With HSE06+D3, we obtain for erbium orthovanadate (space group I4₁/amd) a bulk elastic modulus of 156 GPa. Experimentally, it has a bulk modulus of 134 GPa (single crystal, single-crystal XRD in helium).